Simulation summary

Compound  Space group  System  Method  Remark  Calculated band gap [eV]  lab value
HfPo (112̄0) surface  No. 194  5.6 Å thick film  r2SCAN+SOC  -  0.00  -
Cd₄STe₄Zn (112̄0) surface  No. 160  8.9 Å thick film  HSE06  -  2.24  -
NiZrGeAs  P4/nmm  (100) surface, 5.6 Å film  HSE06  -  0.00  -
Hf5Ru4Ni  P4/mmm  -  HSE06  -  0.00  -
Au8CuGe2  C2/m  (010) surface, 16.0 Å film  HSE06  -  0.00  -
diamond cubic elemental silicon  No. 227  -  r2SCAN  -  0.77  band gap = 1.1 eV (crystalline)
zirconium(IV) sulfide (ZrS₂)  No. 166  2D form, 5 monolayers  N12  -  1.13  bulk ZrS2 (P-3m1): band gap = 1.82 eV
CdGa₂O₆Sn  No. 15  -  LDA  -  1.45  -
hafnium dodecaboride (HfB₁₂)  No. 225  (001) slab, 11.0 Å thick film  r2SCAN+rVV10  -  0.00  -
NbSn₂  No. 139  -  HSEsol  -  0.00  NbSn2 (Fddd): band gap = 0 eV (a metal, no gap)
NiSi₂Ti  No. 129  -  HSE06  -  0.00  -
Cu₂TaZn₃  No. 123  -  HSEsol+SOC  -  0.00  -
lead metaantimonate (PbSb₂O₆)  No. 162  -  HSE06  -  3.37  band gap = 3.54 eV (powder, UV-vis diffuse reflectance)
GeMn₂SiY  -  thin film exposing the (100) face, slab thickness of about 8 Å  HSE03  -  0.00  -
MgCr5Te8  F-43m  -  PBEsol+DMFT  -  0.00  -
KLiS (100) surface  No. 129  4.3 Å thick film  HISS  -  3.03  -
Ca2Ni  Cmcm  (001) surface, 11.9 Å film  HSE06  -  0.00  -
AuAg4Zn4  I4/mmm  -  PBEsol  -  0.00  -
Cl₅CsPb₂ (100) surface  No. 71  6.5 Å thick film  r2SCAN+rVV10  -  3.33  bulk Cl5CsPb2 (tetragonal layered, I4/mcm): optical gap = 4.27 eV (optical absorption)
Co₂Ga₅Sr  No. 71  -  HSE06  -  0.00  -
inverse trirutile Cr₂O₆W (100) surface  No. 136  9.1 Å thick film  HSE06  not the ground state  1.79  -
Al₃O₆Y  No. 15  -  r2SCAN+D3(BJ)-ATM  -  5.30  -
IrNiO₄  No. 13  -  HSE06  -  0.00  -
Hf3Cu2Al7  R-3m  -  HSEsol  -  0.00  -
PbTe₂Zn  No. 156  2D form, 2 monolayers  HSE06+D3  -  1.45  -
Ag2TeI4  I4/m  -  SCAN+rVV10  -  1.76  -
ZrTi3N2  Amm2  (010) surface, 13.9 Å film  HSE06  -  0.00  -
MoNi2  P6/mmm  -  HSE06  -  0.00  -
ordered Ta₁.₇₅Nb₀.₂₅Au  No. 107  -  HSE06  -  0.00  -
Hf₆Sn₂Zn  -  thin film exposing the (101̄0) face, ~13 Å thick, indexed on the ordered crystal's axes  HSE06  -  0.00  -
BeZnTe2  I-42d  (110) surface, 10.3 Å film  HSE06  -  2.55  -
V7W2Mo2  C2/m  (001) surface, 5.7 Å film  HSE06  -  0.00  -